DFT results

DFT-LDA gives vacancy-ordered double perovskite SnRb2Br6 (space group Fm-3m) (+3% biaxial strain in the (110) plane) a calculated Eg (direct) of 0.451 eV.

DFT (PBEsol) predicts that RbCsClI (space group P4mm) (-3.6% biaxial strain in the (001) plane) has a calculated Eg (direct) of 4.039 eV.

DFT (PBE) gives AuLaO2 (space group R-3m) (on the lattice of LaAgO2) a calculated Eg (direct) of 2.956 eV.

r2SCAN meta-GGA gives TiZrBa2O6 (space group Pmm2) (on the lattice of Pb2ZrTiO6) a calculated Eg (direct) of 3.571 eV.

HSE06 hybrid DFT predicts that CdZnS2 (space group P3m1) (-1.2% biaxial strain in the (0001) plane) has a calculated Eg (direct) of 2.420 eV.

HSE06 hybrid DFT gives SnZnCSe (space group I212121) a calculated Eg (direct) of 0.876 eV.

HSE06@PBE predicts that SnZrSrPbO6 (space group P4/mmm) has a calculated Eg (direct) of 4.021 eV.

PBE0 predicts that ZrMg2O4 (space group Imma) has a calculated Eg (direct) of 6.399 eV.

HSE06@PBE gives PdCa4O6 (space group R-3c) a calculated Eg (direct) of 3.492 eV.

PBE0+D3(BJ)-ATM gives Ti2SrBaO6 (space group P4mm) (+0.8% biaxial strain in the (001) plane) a calculated Eg (direct) of 4.067 eV. When Ti2SrBaO6 (alloy, Pm-3m) is measured, the smallest direct gap is 3.96 eV (film, optical transmittance).

B3LYP predicts that GaBi2ScO6 (space group R3) (-1.5% uniaxial strain along [0001]) has a calculated Eg (direct) of 4.770 eV.

PBEsol0 gives Lu2BiLaO6 (space group P-3m1) a calculated Eg (direct) of 3.752 eV.